Simulation summary

| Formula | Space group | Method | Calculated minimum direct band gap [eV] | measured |
|---|---|---|---|---|
| In3GaP4 | Pm | r²SCAN | 1.066 | In0.75Ga0.25P (P63mc): band gap = 1.6 eV (nanostructure, 10 K, photoluminescence assigned to band-to-band emission) |